Calculated properties

PBEsol predicts that rhombohedral CaBi₂NbO₆ (R3) has a reflectance at 589 nm of 17.00 %, an index of refraction n for 589 nm light of 2.304, an extinction coefficient k at 589 nm of 0.434, an index of refraction n for 193 nm light of 1.817 and an extinction coefficient k at 193 nm of 1.807. optB88-vdW predicts that monoclinic HfSTe (P2₁/m) (remark: doubtful: it includes the strain energy of another functional's geometry) has an energy per atom referenced to the R3̄m structure of -9.50 meV atom⁻¹. PBEsol predicts that Fe2Ni9Si (P4/mmm) has a compression modulus of 228 GPa. AM05+SOC gives trigonal AuPd₂CuSn₂ (P3m1) (under uniaxial strain of +1% in the [11̄00] direction) an electronic DOS in a window of about ±0.2 eV centered on the Fermi energy of 0.326 states/eV per atom. mBEEF predicts that tetragonal Ba₂MgHgAs₄ (I4̄m2) (remark: doubtful: it includes the strain energy of another functional's geometry) has a ΔH_f of -0.80 eV per atom. HSE06 gives V2Al (I4/mmm) (on the lattice of Nb2Al) a compression modulus of 52 GPa. HSE06 gives Gd₃Al₅O₁₂ garnet (in the Gd₃Ga₅O₁₂ lattice) a largest single-site spin moment (m_max) of 6.950 Bohr magnetons. HSE06 gives monoclinic Rb₃KCu₂As₂ (Pm) a theoretical electronic band gap of 1.68 eV. r2SCAN predicts that tetragonal Mn₈Sn (I4/mmm) (under uniaxial strain of +1% in the [001] direction) has a cell length a of 7.589 Å, a length of lattice vector c of 3.620 Å, a crystal density of 8.890 g/cc, an average nearest-neighbor distance ⟨d_NN⟩ of 2.315 Å, a min. Mn–1NN distance of 2.270 Å and a maximum distance from Mn to its first-shell neighbors of 2.826 Å. r2SCAN predicts that ScZrN2 (P4/mmm) has a ΔH_f of -2.15 eV per atom. CAM-B3LYP predicts that monoclinic MgHg₂S₃ (Cc) (under uniaxial strain of +2.4% in the [010] direction, other dimensions fixed) has a theoretical electronic band gap of 4.07 eV. GW (G0W0@r²SCAN) gives CdSiP2 (I-42d) (-2.4% uniaxial strain along [110], other dimensions held) a theoretical minimum vertical band gap of 2.013 eV. In the lab, unstrained CdSiP2 (chalcopyrite, I-42d) shows a smallest direct gap of 2.75 eV (300 K, A, B, C transitions unresolved, electroreflectance). PBEsol gives tetragonal ScAu₆Bi (P4/mmm) a cell volume per atom of 18.8 A^3/atom. GFN1-xTB (tight binding) gives monoclinic Si (C2/m) (+2.4% biaxial strain parallel to (010)) (remark: without LO-TO splitting) a highest Γ-point phonon frequency of 431 1/cm. When unstrained Si (Fd-3m) is measured, the highest zone-centre phonon is 523 cm⁻¹ (298 K, Raman scattering). r2SCAN predicts that AuGa2PSe2 (I-4m2) has a photon energy at which the absorption coefficient reaches 10 μm⁻¹ of 1.477 eV, a reflectance at 589 nm of 29.55 %, an index of refraction n for 589 nm light of 3.237, an index of refraction n for 193 nm light of 2.336 and an extinction coefficient k at 193 nm of 2.146. r2SCAN predicts that tetragonal Ta₃Nb₂Rh (P4/mmm) (-0.75% biaxial strain parallel to (001)) has an electronic DOS in a window of about ±0.2 eV centered on the Fermi energy of 0.806 states/eV per atom, an energy difference ΔE with respect to the unstrained lattice of 1.969 meV atom⁻¹ and a half-trace of the in-plane stress tensor (compression negative) of -2.346 GPa. PET-OMat-S (machine-learned potential) gives monoclinic AgZn₂ScSe₄ (Pm) a compression modulus of 48 GPa. PET-OMAD-S (machine-learned potential) predicts that tetragonal Zr₅MoSi₄ (P4/m) has a cell volume per atom of 17.5 A^3/atom. r2SCAN predicts that monoclinic Ga₃Al₂N₄Sb (Cm) has a cell length a of 11.41 Å, a unit cell dimension b of 3.225 Å, a length of lattice vector c of 8.406 Å, a crystal density of 5.471 g/cc, an average nearest-neighbor distance ⟨d_NN⟩ of 2.013 Å and a lattice angle β of the conventional cell of 120.1 deg. HSE06 predicts that tetragonal Pt₂Si ((100)-plane biaxial strain: +3.6%, cell clamped out of plane) has an electronic DOS in a window of about ±0.2 eV centered on the Fermi energy of 0.210 states/eV per atom, an average band velocity magnitude at E_F of 12.65 10⁵ m/s, an energy difference ΔE with respect to the unstrained lattice of 54.24 meV atom⁻¹ and a half-trace of the in-plane stress tensor (compression negative) of 13.88 GPa. PET-OMat-S (machine-learned potential) gives trigonal BaRuCoO₆ (P3̄1m) a cell volume per atom of 14.6 A^3/atom. BEEF-vdW gives monoclinic Ni₃AgSn₃ (Cm) an electronic DOS in a window of about ±0.2 eV centered on the Fermi energy of 0.495 states/eV per atom. r2SCAN predicts that monoclinic Ba₂In₂O₅ (C2/m) has a crystal density of 6.273 g/cc, an average nearest-neighbor distance ⟨d_NN⟩ of 2.202 Å, a cell length a of 11.83 Å, a unit cell dimension b of 4.357 Å, a length of lattice vector c of 6.355 Å and a lattice angle β of the conventional cell of 109.2 deg. HSE06 predicts that cubic AuCu (Pm3̄m) ((001)-plane biaxial strain: +2.4%, cell clamped out of plane) has a theoretical electronic band gap of 0.00 eV. revTPSS gives trigonal HfNbS₃Te (P3m1) (under uniaxial strain of +1.5% in the [11̄00] direction) an electronic DOS in a window of about ±0.2 eV centered on the Fermi energy of 0.545 states/eV per atom. r²SCAN+SOC gives Ti3Mo4 (I4/mmm) (at 2.5 GPa) an electronic DOS in a window of about ±0.2 eV centered on the Fermi energy of 0.993 states/eV per atom. HSE06+D3(BJ) gives triclinic CH₈N₄O₄Te (P1̄) (+2% biaxial strain parallel to (100)) a theoretical minimum vertical band gap of 4.581 eV and a directionally averaged hole effective mass (harmonic mean) of 2.617 m_e. r²SCAN+SOC predicts that tetragonal Nb₃Zn₂ (I4/mmm) (in the Nb₃Au₂ lattice) has an electronic DOS in a window of about ±0.2 eV centered on the Fermi energy of 0.764 states/eV per atom. PET-OMAD-S (machine-learned potential) predicts that monoclinic In₃Al₂As₂Sb₃ (Cm) (-2% biaxial strain parallel to (001)) has a cell volume per atom of 29.0 A^3/atom. HSE06 gives orthorhombic K₂MnSe₂ (Ibam) (remark: not the ground state) a cell volume per atom of 31.2 A^3/atom. Experimentally, it has a volume of 30.44 Å³/atom (diffraction). r2SCAN gives orthorhombic AgAu₃In₄O₈ (Imm2) a cell volume per atom of 14.8 A^3/atom. rVV10 predicts that monoclinic NbSn₂Se₆ (C2/m) (under 1 GPa pressure) has an electronic DOS in a window of about ±0.2 eV centered on the Fermi energy of 0.252 states/eV per atom.